Relaxed structures from a DFT study of vanadium (V, which isn't a vacancy) on Y's site in YOF (R-3m)

They can include metastable forms and reference structures, such as a clean host or a free molecule. Learned potentials proposed many of the starting structures, and made any amorphous part.

A periodic cell (F22O22VY21, charge +2), relaxed in r2SCAN:
66
Lattice="7.5924 -6.5752 0 -7.5924 -2.1917 6.2998 -1.8981 -7.6711 -6.2998" pbc="T T T"
F -0.018 -8.8 -5.604
Y 3.702 -13.107 -4.733
Y 1.878 -9.85 -4.528
O -1.913 -7.631 -4.189
O 1.833 -7.617 -3.956
O 1.996 -14.166 -3.91
O 3.776 -11.092 -3.94
O -0.063 -10.916 -3.879
V -1.896 -7.662 -2.425
O 1.976 -9.867 -2.313
O 5.69 -9.822 -2.343
O 0.033 -13.172 -2.224
O -1.891 -9.375 -2.247
O -3.389 -6.811 -2.19
O -0.392 -6.831 -2.222
Y 5.694 -7.644 -1.771
Y -3.899 -10.981 -1.687
Y 0.127 -10.967 -1.655
Y 3.877 -10.925 -1.688
Y -5.677 -7.745 -1.687
Y 1.946 -7.733 -1.683
Y -0.049 -4.351 -1.691
F -1.918 -11.823 -0.871
F 1.74 -5.57 -0.888
F 2.068 -12.105 -0.835
F -5.709 -12.022 -0.675
F -7.551 -8.794 -0.676
F 3.797 -8.806 -0.685
F -0.045 -2.209 -0.684
F -4.037 -8.958 -0.552
F -1.877 -5.193 -0.555
F 0.273 -8.935 -0.533
F -1.879 -14.149 0.6
F 0.024 -11.212 0.676
F 5.673 -7.68 0.674
F -5.745 -7.583 0.681
F 2.033 -7.548 0.742
F 0.134 -4.361 0.705
F 3.672 -4.385 0.664
F -3.807 -11.093 0.801
F -1.912 -7.642 0.754
F -3.837 -4.355 0.777
Y -7.503 -8.725 1.591
Y 0.001 -2.286 1.614
Y -1.896 -12.072 1.746
Y -3.748 -8.758 1.722
Y 3.794 -8.765 1.744
Y -0.029 -8.707 1.717
Y -1.926 -5.517 1.739
Y -5.703 -5.47 1.789
Y 1.901 -5.47 1.834
O -1.863 -9.877 2.255
O 1.845 -9.837 2.27
O -3.835 -6.587 2.312
O 0.01 -6.531 2.307
O -7.598 -6.703 2.404
O -1.812 -3.264 2.361
O -3.785 -8.797 4.02
O -0.026 -8.718 4.039
O -1.954 -5.489 4.033
O -5.738 -5.446 4.026
O -3.846 -2.21 3.957
Y -3.855 -6.585 4.542
Y -0.028 -6.529 4.546
Y -5.736 -3.272 4.53
F -1.945 -7.642 5.63

A periodic cell (F22O22VY21, atomic moments summing to 1.9 μB), relaxed in r2SCAN with forces of up to 0.17 eV/Å left:
66
Lattice="7.5924 -6.5752 0 -7.5924 -2.1917 6.2998 -1.8981 -7.6711 -6.2998" pbc="T T T"
F 0.007 -8.8 -5.623
Y 3.802 -13.16 -4.591
Y -1.896 -9.858 -4.585
Y 1.898 -9.863 -4.553
O -1.9 -7.659 -4.071
O 1.94 -14.204 -3.964
O 3.785 -11.026 -3.98
O -0.027 -10.938 -3.954
O 1.872 -7.642 -3.993
O 0.015 -13.145 -2.266
O -5.718 -9.869 -2.331
O 1.931 -9.872 -2.317
O 5.685 -9.845 -2.325
O -1.895 -9.623 -2.266
O -0.196 -6.712 -2.253
O -3.59 -6.701 -2.246
V -1.895 -7.674 -2.036
Y 3.838 -10.982 -1.718
Y -3.807 -10.923 -1.728
Y 0.016 -10.915 -1.713
Y -5.655 -7.691 -1.714
Y 1.877 -7.698 -1.72
Y 5.68 -7.663 -1.745
Y -0.041 -4.41 -1.711
F -1.913 -11.958 -0.753
F 1.963 -12.057 -0.74
F -5.685 -12.025 -0.692
F -7.579 -8.78 -0.682
F 3.78 -8.795 -0.688
F 1.835 -5.51 -0.749
F -0.031 -2.198 -0.688
F -3.946 -8.869 -0.612
F 0.157 -8.861 -0.602
F -1.896 -5.314 -0.621
F -1.878 -14.188 0.65
F -1.9 -7.663 0.619
F 0.003 -11.079 0.693
F -3.793 -11.03 0.74
F 5.667 -7.685 0.674
F -5.73 -7.623 0.694
F 1.962 -7.612 0.716
F -3.823 -4.375 0.735
F 0.062 -4.369 0.707
F 3.741 -4.378 0.673
Y -1.899 -12.064 1.743
Y -7.593 -8.772 1.707
Y -3.782 -8.756 1.708
Y 3.788 -8.765 1.737
Y -0.022 -8.745 1.704
Y -1.9 -5.493 1.714
Y -5.706 -5.483 1.755
Y 1.904 -5.469 1.768
O -1.892 -9.855 2.27
O 1.864 -9.854 2.278
O -3.798 -6.58 2.298
O 0.002 -6.564 2.292
O -1.86 -3.275 2.316
O -7.595 -6.633 2.355
O -3.803 -8.774 4.015
O -0.021 -8.75 4.016
O -5.71 -5.476 4.017
O -1.905 -5.474 4.011
Y -3.804 -6.569 4.562
Y -0.001 -6.557 4.559
Y -5.715 -3.281 4.551
F -1.91 -7.654 5.634

A periodic cell (F22O22VY21, charge -2, atomic moments summing to 3.4 μB), relaxed in r2SCAN with forces of up to 0.19 eV/Å left:
66
Lattice="7.5924 -6.5752 0 -7.5924 -2.1917 6.2998 -1.8981 -7.6711 -6.2998" pbc="T T T"
F 0.039 -8.782 -5.634
Y -1.901 -9.869 -4.556
Y 1.934 -9.862 -4.566
Y 3.806 -13.161 -4.548
O -1.858 -7.664 -4.117
O 0.048 -10.942 -4.013
O 3.831 -10.945 -4.02
O 1.941 -7.696 -4.028
O 0.011 -13.14 -2.276
O -1.848 -10.008 -2.3
O -5.733 -9.888 -2.275
O 1.94 -9.867 -2.311
O 5.704 -9.833 -2.308
O -3.884 -6.464 -2.284
O 0.178 -6.483 -2.33
V -2.601 -8.085 -2.235
Y -3.791 -10.953 -1.766
Y 3.832 -10.95 -1.717
Y 0.035 -10.927 -1.721
Y -5.677 -7.672 -1.738
Y 1.872 -7.67 -1.724
Y 5.691 -7.667 -1.734
Y -0.02 -4.424 -1.721
F -5.681 -12.069 -0.696
F -1.9 -12.081 -0.674
F -7.596 -8.764 -0.689
F 3.806 -8.763 -0.665
F -0.013 -2.169 -0.668
F 1.874 -12.041 -0.642
F -3.807 -8.77 -0.614
F 0.155 -8.845 -0.615
F 1.957 -5.446 -0.63
F -1.892 -5.292 -0.599
F -1.888 -14.236 0.676
F -3.777 -10.966 0.659
F -0.023 -10.976 0.709
F -5.701 -7.664 0.699
F 5.667 -7.674 0.662
F 1.929 -7.641 0.708
F -3.859 -4.372 0.713
F 0.06 -4.364 0.71
F 3.839 -4.372 0.696
F -1.894 -7.66 0.833
Y -1.891 -12.049 1.727
Y -3.773 -8.75 1.734
Y -0.02 -8.737 1.695
Y -5.715 -5.461 1.749
Y -1.902 -5.512 1.698
Y -7.571 -8.766 1.795
Y 3.813 -8.752 1.76
Y 1.912 -5.457 1.75
O -1.901 -9.867 2.298
O 1.875 -9.845 2.299
O -7.607 -6.55 2.285
O -3.829 -6.557 2.311
O 0.03 -6.553 2.303
O 3.767 -6.563 2.286
O -1.918 -3.336 2.253
O -3.786 -8.754 4.016
O -0.015 -8.752 4.009
O -5.709 -5.469 4.027
O -1.895 -5.494 4.003
Y -3.802 -6.567 4.568
Y 0.011 -6.56 4.572
Y -5.72 -3.281 4.572
F -1.895 -7.663 5.623

A periodic cell (F22O22VY21, charge -4, atomic moments summing to 2 μB), relaxed in r2SCAN with forces of up to 0.17 eV/Å left:
66
Lattice="7.5924 -6.5752 0 -7.5924 -2.1917 6.2998 -1.8981 -7.6711 -6.2998" pbc="T T T"
F 0.105 -8.903 -5.704
Y 1.899 -9.853 -4.58
Y 3.868 -13.205 -4.485
Y -1.936 -9.874 -4.54
O -1.789 -7.727 -4.463
O 0.019 -10.964 -3.983
O 3.712 -10.963 -4.047
O 1.918 -7.655 -4.023
V -2.137 -7.546 -2.42
O 0 -13.151 -2.263
O 1.925 -9.863 -2.338
O -1.764 -9.78 -2.287
O 5.688 -9.771 -2.271
O 0.011 -6.725 -2.272
O -3.854 -6.554 -2.086
Y 3.868 -11.005 -1.767
Y -3.729 -10.78 -1.797
Y -5.621 -7.737 -1.759
Y -0.131 -4.539 -1.763
Y 0.022 -10.916 -1.722
Y 1.874 -7.711 -1.725
Y 5.686 -7.648 -1.715
F -1.918 -11.972 -0.756
F -5.582 -12.047 -0.723
F -7.589 -8.8 -0.654
F 3.759 -8.799 -0.673
F 1.85 -5.508 -0.717
F -0.04 -2.197 -0.679
F 1.877 -11.978 -0.642
F -3.997 -8.9 -0.515
F 0.241 -8.909 -0.535
F -1.903 -5.278 -0.518
F -1.847 -14.115 0.586
F 5.602 -7.71 0.608
F 3.717 -4.364 0.635
F -0.069 -11.034 0.743
F -5.726 -7.598 0.704
F 1.951 -7.623 0.727
F 0.062 -4.382 0.703
F -3.741 -11.007 0.752
F -1.905 -7.686 0.774
F -3.836 -4.363 0.76
Y -3.775 -8.769 1.743
Y -0.029 -8.767 1.72
Y -1.905 -5.531 1.742
Y -1.917 -12.145 1.801
Y -7.609 -8.7 1.775
Y 3.855 -8.718 1.781
Y 1.896 -5.456 1.756
Y -5.688 -5.447 1.752
O -1.902 -9.86 2.32
O 1.849 -9.846 2.294
O -3.817 -6.579 2.319
O 0.019 -6.581 2.295
O -7.519 -6.533 2.321
O 3.732 -6.512 2.278
O -1.889 -3.381 2.267
O -3.794 -8.751 4.044
O -0.017 -8.742 4.032
O -5.688 -5.48 4.044
O -1.879 -5.506 4.005
O -3.89 -2.257 4.008
Y -3.795 -6.544 4.587
Y 0.01 -6.543 4.573
Y -5.736 -3.312 4.584
F -1.892 -7.644 5.673

A periodic cell (F22O22VY21, charge -4, atomic moments summing to 3.4 μB), relaxed in r2SCAN with forces of up to 0.16 eV/Å left:
66
Lattice="7.5924 -6.5752 0 -7.5924 -2.1917 6.2998 -1.8981 -7.6711 -6.2998" pbc="T T T"
F 0.034 -8.777 -5.631
Y 1.936 -9.865 -4.573
Y 3.808 -13.237 -4.488
Y -1.98 -9.832 -4.512
O -1.801 -7.633 -4.085
O 3.823 -10.956 -4.007
O 0.043 -10.919 -4.006
O 1.95 -7.701 -4.032
O -0.006 -13.146 -2.282
O -1.813 -9.991 -2.265
O 1.942 -9.874 -2.306
O 5.711 -9.824 -2.313
O 0.194 -6.463 -2.325
O -5.799 -9.92 -2.248
V -2.615 -8.09 -2.23
O 3.723 -6.613 -2.247
O -3.855 -6.441 -2.235
Y -3.8 -10.867 -1.795
Y -5.641 -7.708 -1.772
Y 5.689 -7.593 -1.79
Y 0.037 -10.954 -1.722
Y 3.846 -10.928 -1.702
Y 1.852 -7.687 -1.705
Y -0.013 -4.407 -1.713
F -5.694 -12.083 -0.683
F -1.889 -12.087 -0.665
F -7.596 -8.754 -0.674
F 3.813 -8.766 -0.656
F -0.023 -2.174 -0.664
F 1.863 -12.049 -0.648
F 0.163 -8.868 -0.595
F -3.815 -8.765 -0.591
F 1.963 -5.425 -0.627
F -1.879 -5.272 -0.584
F -3.785 -10.974 0.648
F 5.675 -7.664 0.603
F -1.893 -14.252 0.671
F -0.024 -10.989 0.703
F -5.694 -7.663 0.694
F -1.883 -7.675 0.702
F 1.924 -7.638 0.694
F -3.88 -4.373 0.692
F 3.848 -4.361 0.692
F 0.068 -4.345 0.697
Y -1.904 -12.088 1.712
Y -0.056 -8.715 1.73
Y -1.905 -5.589 1.733
Y -5.728 -5.434 1.739
Y 1.902 -5.418 1.736
Y -7.54 -8.761 1.784
Y -3.714 -8.718 1.774
Y 3.878 -8.716 1.798
O -1.898 -9.939 2.249
O -1.926 -3.421 2.209
O 1.872 -9.841 2.293
O -7.609 -6.552 2.282
O -3.883 -6.529 2.276
O 0.068 -6.532 2.269
O 3.703 -6.52 2.255
O 0.05 -8.788 4.037
O -5.702 -5.487 4.019
O -1.89 -5.405 4.037
Y -3.728 -6.601 4.535
Y -0.044 -6.582 4.537
Y -5.721 -3.318 4.584
F -1.896 -7.665 5.67

A periodic cell (F22O22VY21, charge -3, atomic moments summing to 2.7 μB), relaxed in r2SCAN with forces of up to 0.14 eV/Å left:
66
Lattice="7.5924 -6.5752 0 -7.5924 -2.1917 6.2998 -1.8981 -7.6711 -6.2998" pbc="T T T"
F 0.035 -8.772 -5.636
Y 1.93 -9.872 -4.57
Y 3.805 -13.226 -4.503
Y -1.966 -9.828 -4.507
O -1.809 -7.63 -4.09
O 0.04 -10.926 -4.009
O 3.826 -10.948 -4.014
O 1.951 -7.703 -4.027
O -0.003 -13.137 -2.277
O -1.817 -9.993 -2.263
O 1.944 -9.864 -2.307
O 5.707 -9.834 -2.31
O 0.212 -6.467 -2.331
O -3.854 -6.445 -2.251
O -5.806 -9.926 -2.244
V -2.619 -8.095 -2.24
Y -3.8 -10.885 -1.806
Y -5.63 -7.708 -1.781
Y 0.042 -10.938 -1.726
Y 3.833 -10.942 -1.711
Y 1.881 -7.672 -1.715
Y 5.691 -7.666 -1.748
Y -0.015 -4.42 -1.721
F -5.685 -12.074 -0.692
F -1.906 -12.083 -0.667
F -7.609 -8.757 -0.684
F 3.813 -8.756 -0.664
F -0.024 -2.173 -0.668
F 1.87 -12.047 -0.642
F -3.806 -8.769 -0.598
F 0.169 -8.842 -0.614
F 1.966 -5.444 -0.629
F -1.88 -5.295 -0.602
F 5.675 -7.667 0.611
F -1.89 -14.238 0.679
F -3.78 -10.963 0.656
F -0.026 -10.975 0.704
F -5.691 -7.667 0.696
F 1.925 -7.644 0.702
F -3.865 -4.378 0.701
F 0.059 -4.36 0.695
F 3.837 -4.36 0.69
F -1.891 -7.684 0.821
Y -1.904 -12.063 1.719
Y -3.773 -8.758 1.736
Y -0.001 -8.744 1.693
Y -5.707 -5.453 1.742
Y -1.905 -5.538 1.696
Y 1.882 -5.431 1.749
Y -7.552 -8.758 1.787
Y 3.884 -8.706 1.811
O -1.92 -3.418 2.217
O -1.9 -9.875 2.291
O 1.871 -9.853 2.297
O -3.833 -6.567 2.309
O 0.023 -6.566 2.299
O -7.606 -6.54 2.279
O 3.696 -6.513 2.252
O -3.781 -8.754 4.015
O -0.026 -8.75 4.006
O -5.706 -5.478 4.026
O -1.896 -5.502 4.003
Y -3.789 -6.56 4.576
Y 0.009 -6.55 4.576
Y -5.746 -3.294 4.578
F -1.897 -7.665 5.624

A periodic cell (F22O22VY21, charge -3, atomic moments summing to 4 μB), relaxed in r2SCAN with forces of up to 0.20 eV/Å left:
66
Lattice="7.5924 -6.5752 0 -7.5924 -2.1917 6.2998 -1.8981 -7.6711 -6.2998" pbc="T T T"
F 0.049 -8.777 -5.639
Y 3.8 -13.173 -4.552
Y -1.876 -9.862 -4.564
Y 1.938 -9.866 -4.557
O -1.854 -7.66 -4.115
O 0.058 -10.943 -4.011
O 3.831 -10.944 -4.025
O 1.938 -7.702 -4.025
O 0.016 -13.128 -2.275
O -1.86 -10.022 -2.298
O 1.939 -9.866 -2.301
O 5.697 -9.83 -2.306
O -3.871 -6.457 -2.287
O 0.183 -6.49 -2.331
O -5.728 -9.803 -2.237
V -2.613 -8.102 -2.24
Y -3.85 -10.996 -1.813
Y 0.021 -10.923 -1.714
Y 3.833 -10.945 -1.722
Y 1.886 -7.659 -1.718
Y 5.696 -7.657 -1.729
Y -5.675 -7.642 -1.727
Y -0.044 -4.437 -1.713
F -1.898 -12.094 -0.663
F -7.601 -8.765 -0.681
F 3.807 -8.762 -0.661
F -0.02 -2.156 -0.661
F -5.682 -12.073 -0.642
F 1.877 -12.032 -0.63
F -3.799 -8.764 -0.614
F 0.15 -8.834 -0.622
F 1.969 -5.458 -0.631
F -1.904 -5.292 -0.581
F -3.778 -10.972 0.648
F -1.887 -14.244 0.686
F -0.029 -10.975 0.697
F -5.714 -7.67 0.693
F 5.659 -7.662 0.662
F 1.931 -7.637 0.702
F -3.862 -4.366 0.673
F 0.078 -4.366 0.695
F 3.841 -4.376 0.695
F -1.898 -7.647 0.831
Y -1.881 -12.052 1.721
Y -3.773 -8.778 1.725
Y -0.038 -8.717 1.692
Y -1.958 -5.486 1.738
Y 1.914 -5.464 1.744
Y -7.566 -8.758 1.792
Y 3.81 -8.807 1.799
Y -5.67 -5.428 1.793
O -1.85 -3.297 2.208
O -1.898 -9.874 2.295
O 1.812 -9.804 2.268
O -3.844 -6.638 2.275
O 3.765 -6.563 2.289
O -7.608 -6.547 2.281
O 0.032 -6.545 2.3
O -3.779 -8.755 4.014
O -0.012 -8.758 4.008
O -1.832 -5.541 4.026
O -5.786 -5.511 4.066
Y -3.81 -6.506 4.526
Y -5.665 -3.314 4.532
Y 0.036 -6.579 4.572
F -1.891 -7.665 5.628

A periodic cell (F22O22VY21, charge -1, atomic moments summing to 2.7 μB), relaxed in r2SCAN with forces of up to 0.19 eV/Å left:
66
Lattice="7.5924 -6.5752 0 -7.5924 -2.1917 6.2998 -1.8981 -7.6711 -6.2998" pbc="T T T"
F 0.011 -8.787 -5.62
Y 3.791 -13.15 -4.556
Y -1.892 -9.865 -4.552
Y 1.909 -9.86 -4.568
O -1.923 -7.667 -4.084
O 0.014 -10.953 -4.003
O 3.799 -10.975 -4.019
O 1.903 -7.662 -4.025
O 0.004 -13.146 -2.277
O -5.71 -9.868 -2.313
O 1.923 -9.869 -2.33
O -1.87 -9.838 -2.292
O 5.688 -9.846 -2.315
O -3.776 -6.572 -2.278
O -0.033 -6.632 -2.276
V -1.938 -7.671 -1.982
Y 3.81 -10.978 -1.736
Y -3.776 -10.928 -1.745
Y -0.001 -10.917 -1.733
Y -5.664 -7.663 -1.726
Y 1.865 -7.684 -1.739
Y 5.681 -7.671 -1.738
Y -0.036 -4.433 -1.721
F -5.687 -12.044 -0.692
F -1.909 -12.025 -0.706
F 1.908 -12.034 -0.683
F -7.586 -8.775 -0.676
F -3.899 -8.826 -0.653
F 3.777 -8.786 -0.687
F 1.879 -5.484 -0.706
F -0.02 -2.194 -0.678
F 0.201 -8.887 -0.576
F -1.907 -5.313 -0.616
F -1.882 -14.212 0.664
F -3.782 -10.99 0.699
F -0.019 -11.044 0.715
F -1.892 -7.664 0.675
F 5.656 -7.683 0.67
F -5.72 -7.64 0.696
F 1.947 -7.62 0.716
F -3.837 -4.373 0.725
F 0.047 -4.379 0.71
F 3.778 -4.387 0.672
Y -1.898 -12.063 1.743
Y -3.783 -8.756 1.705
Y 3.786 -8.766 1.738
Y -0.023 -8.749 1.712
Y -1.9 -5.492 1.713
Y -7.6 -8.78 1.758
Y -5.715 -5.479 1.753
Y 1.905 -5.472 1.759
O -1.899 -9.855 2.28
O 1.867 -9.855 2.291
O -7.6 -6.606 2.33
O -3.804 -6.572 2.292
O 0.004 -6.57 2.295
O 3.808 -6.562 2.31
O -1.892 -3.284 2.29
O -3.797 -8.764 4.01
O -0.015 -8.758 4.023
O -5.706 -5.479 4.018
O -1.899 -5.483 4.006
Y -3.798 -6.571 4.557
Y 0.002 -6.563 4.566
Y -5.709 -3.285 4.561
F -1.903 -7.66 5.632

A periodic cell (F22O22VY21, charge +1, atomic moments summing to 1 μB), relaxed in r2SCAN with forces of up to 0.11 eV/Å left:
66
Lattice="7.5924 -6.5752 0 -7.5924 -2.1917 6.2998 -1.8981 -7.6711 -6.2998" pbc="T T T"
F 0.002 -8.807 -5.63
Y 3.753 -13.139 -4.645
Y -1.9 -9.905 -4.645
Y 1.889 -9.856 -4.546
O -1.895 -7.646 -4.156
O 1.951 -14.193 -3.957
O 3.778 -11.047 -3.979
O 1.845 -7.627 -3.971
O -0.05 -10.919 -3.912
O 1.957 -9.873 -2.317
O 5.685 -9.837 -2.335
O -1.925 -9.48 -2.279
V -1.858 -7.683 -2.287
O -3.5 -6.755 -2.283
O 0.031 -13.157 -2.247
O -0.326 -6.775 -2.25
Y 5.689 -7.653 -1.759
Y 3.864 -10.984 -1.72
Y -3.856 -10.947 -1.716
Y 0.08 -10.946 -1.684
Y -5.638 -7.709 -1.715
Y 1.924 -7.727 -1.702
Y -0.047 -4.366 -1.698
F 2.016 -12.08 -0.798
F -1.916 -11.873 -0.829
F 1.767 -5.554 -0.844
F -5.683 -12.018 -0.692
F -7.554 -8.786 -0.678
F 3.786 -8.81 -0.694
F -0.039 -2.205 -0.69
F -4.002 -8.916 -0.57
F 0.212 -8.906 -0.568
F -1.883 -5.246 -0.579
F -1.87 -14.154 0.613
F 0.015 -11.149 0.684
F -1.908 -7.651 0.727
F 5.669 -7.684 0.669
F -5.74 -7.596 0.686
F 1.987 -7.583 0.721
F 0.102 -4.356 0.706
F 3.689 -4.376 0.664
F -3.8 -11.051 0.777
F -3.835 -4.37 0.757
Y -7.544 -8.741 1.63
Y -1.899 -12.065 1.742
Y -3.764 -8.755 1.719
Y 3.788 -8.768 1.73
Y -0.028 -8.721 1.714
Y -1.917 -5.508 1.729
Y -5.704 -5.476 1.776
Y 1.9 -5.468 1.803
O -1.876 -9.869 2.266
O 1.854 -9.843 2.273
O -3.823 -6.584 2.313
O 0.009 -6.544 2.301
O -1.839 -3.273 2.33
O -7.594 -6.669 2.383
O -3.79 -8.79 4.022
O -0.021 -8.729 4.031
O -5.724 -5.454 4.026
O -1.931 -5.482 4.022
O -3.827 -2.198 3.957
Y -5.72 -3.27 4.536
Y -3.829 -6.578 4.555
Y -0.014 -6.539 4.552
F -1.926 -7.648 5.643

A periodic cell (F22O22VY21, charge -1, atomic moments summing to 2.7 μB), relaxed in r2SCAN with forces of up to 0.18 eV/Å left:
66
Lattice="7.5924 -6.5752 0 -7.5924 -2.1917 6.2998 -1.8981 -7.6711 -6.2998" pbc="T T T"
F 0.013 -8.783 -5.629
Y 3.787 -13.161 -4.556
Y 1.908 -9.865 -4.575
Y -1.902 -9.835 -4.55
O -1.899 -7.626 -4.077
O 3.802 -10.993 -4.008
O -0.015 -10.948 -4.011
O 1.916 -7.672 -4.04
O -0.002 -13.142 -2.29
O 1.915 -9.875 -2.34
O 5.684 -9.862 -2.299
O -1.904 -9.776 -2.296
O -3.822 -6.619 -2.286
O 0.025 -6.624 -2.289
V -1.901 -7.599 -1.962
Y -3.782 -10.909 -1.757
Y 3.797 -11.003 -1.745
Y -0.021 -10.905 -1.745
Y -5.68 -7.678 -1.735
Y 1.887 -7.689 -1.745
Y 5.687 -7.675 -1.745
Y -0.015 -4.425 -1.729
F -5.686 -12.039 -0.704
F -1.911 -12.011 -0.741
F 1.894 -12.021 -0.689
F -7.595 -8.782 -0.686
F 3.782 -8.792 -0.691
F -1.899 -5.451 -0.716
F 1.896 -5.466 -0.695
F -0.013 -2.191 -0.686
F -3.994 -8.881 -0.599
F 0.175 -8.87 -0.603
F -1.881 -14.194 0.644
F -3.771 -11.031 0.706
F -0.033 -11.037 0.7
F -1.902 -7.685 0.664
F 5.671 -7.678 0.668
F -5.742 -7.618 0.696
F 1.936 -7.626 0.695
F -3.798 -4.394 0.691
F 0.005 -4.381 0.683
F 3.785 -4.375 0.674
Y -1.902 -12.068 1.741
Y -7.58 -8.771 1.744
Y -3.781 -8.762 1.703
Y -0.026 -8.755 1.696
Y 3.782 -8.768 1.721
Y -5.717 -5.483 1.737
Y -1.9 -5.495 1.696
Y 1.899 -5.47 1.742
O -1.901 -9.865 2.285
O 1.869 -9.863 2.263
O -7.605 -6.595 2.324
O -3.804 -6.577 2.28
O 0.002 -6.572 2.276
O 3.791 -6.571 2.285
O -1.891 -3.281 2.278
O -3.791 -8.764 4.012
O -0.013 -8.758 4.004
O -5.7 -5.476 4.005
O -1.9 -5.48 3.983
O -3.827 -2.203 3.96
Y -3.794 -6.567 4.548
Y -5.71 -3.287 4.547
Y -0.004 -6.561 4.552
F -1.901 -7.658 5.625

A periodic cell (F22O22VY21, charge -1, atomic moments summing to 2.7 μB), relaxed in r2SCAN with forces of up to 0.17 eV/Å left:
66
Lattice="7.5924 -6.5752 0 -7.5924 -2.1917 6.2998 -1.8981 -7.6711 -6.2998" pbc="T T T"
F 0.012 -8.779 -5.633
Y 3.815 -13.15 -4.563
Y -1.87 -9.878 -4.567
Y 1.924 -9.856 -4.586
O -1.925 -7.7 -4.069
O 0.049 -10.952 -4.013
O 3.818 -10.955 -4.05
O 1.902 -7.654 -4.025
O 5.71 -9.83 -2.353
O 0.021 -13.151 -2.296
O -5.69 -9.871 -2.313
O -1.836 -9.874 -2.303
O 1.942 -9.862 -2.345
O -0.079 -6.641 -2.279
O -3.749 -6.531 -2.288
V -1.988 -7.731 -1.97
Y -3.757 -10.938 -1.759
Y 1.86 -7.678 -1.75
Y 5.695 -7.664 -1.754
Y 3.834 -10.957 -1.748
Y 0.033 -10.93 -1.742
Y -5.64 -7.659 -1.733
Y -0.025 -4.436 -1.737
F -3.776 -8.767 -0.765
F -5.676 -12.053 -0.702
F -1.899 -12.057 -0.699
F 1.915 -12.039 -0.694
F -7.57 -8.771 -0.691
F 3.798 -8.775 -0.7
F 1.889 -5.492 -0.744
F -0.004 -2.207 -0.695
F 0.238 -8.897 -0.583
F -1.89 -5.205 -0.589
F -1.862 -7.633 0.602
F -1.874 -14.247 0.666
F -0.004 -11.04 0.708
F -3.784 -10.94 0.668
F -5.671 -7.663 0.664
F 5.677 -7.681 0.655
F 1.97 -7.608 0.714
F -3.847 -4.364 0.725
F 0.091 -4.383 0.715
F 3.791 -4.4 0.657
Y -1.878 -12.052 1.711
Y 3.802 -8.765 1.726
Y -3.772 -8.746 1.687
Y -0.008 -8.743 1.693
Y -5.696 -5.476 1.735
Y -1.88 -5.496 1.691
Y 1.926 -5.474 1.745
Y -7.615 -8.796 1.757
O -1.889 -9.837 2.254
O 1.879 -9.848 2.282
O -7.582 -6.617 2.304
O -3.781 -6.575 2.273
O 0.016 -6.572 2.29
O 3.839 -6.564 2.311
O -1.877 -3.287 2.275
O -3.788 -8.767 3.978
O -0.001 -8.761 4.01
O -5.688 -5.479 3.995
O -1.886 -5.477 3.995
Y -3.788 -6.576 4.543
Y -5.699 -3.287 4.549
Y 0.014 -6.571 4.556
F -1.893 -7.661 5.608

A periodic cell (F22O22VY21, charge -4, atomic moments summing to 3.3 μB), relaxed in r2SCAN with forces of up to 0.15 eV/Å left:
66
Lattice="7.5924 -6.5752 0 -7.5924 -2.1917 6.2998 -1.8981 -7.6711 -6.2998" pbc="T T T"
F 0.042 -8.859 -5.642
Y 3.815 -13.166 -4.561
Y -1.895 -9.861 -4.557
Y 1.915 -9.902 -4.582
O -1.861 -7.654 -4.263
O 1.906 -7.785 -4.076
O 0.038 -10.976 -3.986
O 3.796 -10.969 -4.022
O -5.734 -9.876 -2.272
O -1.803 -9.948 -2.294
O 1.936 -9.862 -2.322
O 5.681 -9.839 -2.31
O -3.807 -6.457 -2.278
O 0.034 -13.159 -2.242
V -2.26 -7.893 -2.243
O -0.228 -6.722 -2.245
O 3.874 -6.63 -2.209
Y -3.768 -10.893 -1.755
Y 1.809 -7.571 -1.802
Y 0.022 -4.539 -1.787
Y 0.064 -10.919 -1.701
Y 3.825 -10.928 -1.7
Y -5.583 -7.678 -1.747
Y 5.706 -7.693 -1.725
F -5.66 -12.065 -0.705
F -1.88 -12.019 -0.694
F 1.914 -12.035 -0.655
F 3.773 -8.779 -0.651
F 0.202 -8.875 -0.567
F -7.598 -8.772 -0.633
F -3.841 -8.794 -0.555
F 1.859 -5.51 -0.587
F -1.9 -5.228 -0.554
F -0.052 -2.165 -0.636
F -1.927 -14.167 0.643
F -5.709 -7.629 0.631
F -3.786 -10.993 0.667
F -0.013 -11.006 0.727
F 5.619 -7.695 0.669
F 1.938 -7.638 0.749
F -3.877 -4.351 0.742
F 0.08 -4.358 0.733
F 3.783 -4.41 0.662
F -1.879 -7.65 0.814
Y -1.945 -12.019 1.736
Y -0.027 -8.755 1.713
Y -1.862 -5.487 1.722
Y 3.781 -8.774 1.76
Y -7.501 -8.716 1.824
Y -3.878 -8.68 1.819
Y -5.73 -5.573 1.847
Y 1.911 -5.476 1.794
O 1.859 -9.85 2.326
O -1.91 -9.846 2.301
O 0.041 -6.561 2.324
O 3.787 -6.551 2.297
O -7.726 -6.536 2.267
O -3.721 -6.479 2.281
O -1.904 -3.309 2.27
O -0.02 -8.734 4.03
O -1.874 -5.471 4.026
O -5.748 -5.375 4.11
Y -3.912 -6.618 4.519
Y -0.007 -6.548 4.601
Y -5.727 -3.253 4.599
F -1.893 -7.668 5.647
